## gamma-Ni2SiO4, Bi-for-Si substitution (Bi_Si), 1 in 4
vdW-DF-cx results
remark: doubtful: it includes the strain energy of another functional's geometry
energy of substitution: 5.74 eV

## 3R-GaSe, ultrathin sheet, 1 layer
HSE06@PBE results
calculated band gap: 2.86 eV
lab value: GaSe (R3m): band gap = 3.5 eV (film, doped, 1 layer, 77 K, Scanning tunnelling spectroscopy)

## vacancy-ordered double perovskite Rb2SnCl6 in Fm-3m
PBEsol results
maximum zone-centre vibrational frequency of the computational cell: 299.1 cm⁻¹

## trigonal SiC in P3m1
HSE06 results
calculated band gap: 1.39 eV
lab value: SiC (hexagonal, P63mc): band gap = 3.26 eV

## tetragonal HfZrO4 in P-4m2, N-for-O substitution (N_O) (next to 2 Hf), 1 in 16
optB88-vdW results
remark: doubtful: it includes the strain energy of another functional's geometry
energy of substitution: 5.32 eV

## (100) tetragonal LaRu2Si2 surface in I4/mmm, 6.3 Å film
PBE results
calculated band gap: 0.00 eV
lab value: bulk LaRu2Si2 (ThCr2Si2 type, I4/mmm): band gap = 0 eV (a metal, no gap)

## rhombohedral SiSn in R3m, Ga-for-Si substitution (Ga_Si) (next to 3 Si and 1 Sn), 25% Ga
PBE results
density of states N(E) averaged over approximately EF ± 0.4 eV: 0.245 states/eV per atom

## rhombohedral Ba2LaSbO6 in R-3, neutral Sb vacancy (V_Sb), 40-atom cell, from the pure elements
PBEsol results
E_f: 12.70 eV

## Ti4GeSi7 in C2
r2SCAN results
density of states N(E) averaged over approximately EF ± 0.4 eV: 0.330 states/eV per atom

## 3R-MoSe2 in R3m, sheet, 2 layers
r2SCAN results
conduction-band effective mass: 0.68 m₀

## trigonal TaInPI in P3m1
rev-vdW-DF2 results
average volume per atom: 26.1 Å^3/atom

## (001) tetragonal PdNiGe surface in P4/nmm, 6.3 Å film
PBEsol results
remark: doubtful: it includes the strain energy of another functional's geometry
E_surf: 1.26 J/m²